Compound, Symmetry, Case, Theory, Remark, Result, experiment
MgZrCoIn, "F-43m, cubic", -, mTASK, -, theoretical Eg 0.67 eV, -
Hg4BeSe2Te3, "R3m, rhombohedral", -, MACE-MPA-0 (machine-learned potential), -, elastic constant C11 36.62 GPa; elastic constant C12 53.27 GPa; elastic constant C13 25.56 GPa; elastic constant C33 83.72 GPa; elastic constant C44 13.37 GPa, -
BaSnBi2, "Cmcm, orthorhombic", +1% (100) biaxial strain, LDA, -, electronic DOS in a window of about ±0.2 eV centered on the Fermi energy 0.452 states/eV per atom, -
C8H18N2O4, "C2/m, monoclinic", P = 1 GPa, rVV10, without LO-TO splitting, highest optical phonon frequency at Γ 3060 1/cm, -
MnFe2Ni, "P4/mmm, tetragonal", -1.6% (001) biaxial strain, vdW-DF-cx, doubtful, electronic DOS in a window of about ±0.2 eV centered on the Fermi energy 1.113 states/eV per atom; average electron speed at the Fermi level 3.088 10⁵ m/s; spin polarization near the Fermi level 3.54 %; largest single-site spin moment (m_max) 1.697 μ_B, -
phosphoric acid, "Cm, monoclinic", P = 4 GPa, HSE06+D3, -, theoretical Eg^dir 8.576 eV, -
HgZnSSe, "R3m, rhombohedral", "(0001) in-plane biaxial strain of +3%, no out-of-plane cell relaxation", PET-MAD-S 1.6+D3(BJ) (machine-learned potential), without LO-TO splitting, highest optical phonon frequency at Γ 256 1/cm, -
Ge2Sn3S6Se4, "P3m1, trigonal", -, vdW-DF2, -, volume 25.9 Å³ per atom, -
Nb4RuCo4Ni, "P4/mmm, tetragonal", -, PET-OMat-S (machine-learned potential), -, Voigt–Reuss–Hill shear modulus 51.40 GPa; E_Hill 141.3 GPa; elastic constant C11 225.3 GPa; elastic constant C12 179.9 GPa; elastic constant C13 158.2 GPa; elastic constant C33 252.3 GPa, -
InAu2Sb, "P-1, triclinic", -, HSE06, -, electronic DOS in a window of about ±0.4 eV centered on the Fermi energy 0.328 states/eV per atom, -
UCo2Si2, "P4/nmm, tetragonal", -, PBEsol, -, magnetic moment 0.07 μB per atom, -
Mg2HfZrN4, "P2/m, monoclinic", -, HSE06, -, theoretical Eg^dir 2.123 eV; hole effective mass (harmonic mean over directions) 0.464 m₀, -
Sr3MnO, Pm-3m, -, r2SCAN+SOC, -, magnetic moment 0.99 μB per atom, -
LaZnAl2Ge, "I4mm, tetragonal", -, PBEsol, -, ΔHf -0.48 eV atom⁻¹, -
Ba2YFe3O8, "P4/mmm, tetragonal", -, BEEF-vdW, -, electronic DOS in a window of about ±0.4 eV centered on the Fermi energy 0.403 states/eV per atom; spin polarization near the Fermi level -45.60 %; largest single-site spin moment (m_max) 3.682 μ_B, "ordered moment 3.49 μB (for Fe, 295 K, neutron powder diffraction)"
NaCrHfTe4, "Cm, monoclinic", antiferromagnetic order between adjacent (010) planes, PBEsol, -, volume 29.6 Å³ per atom, -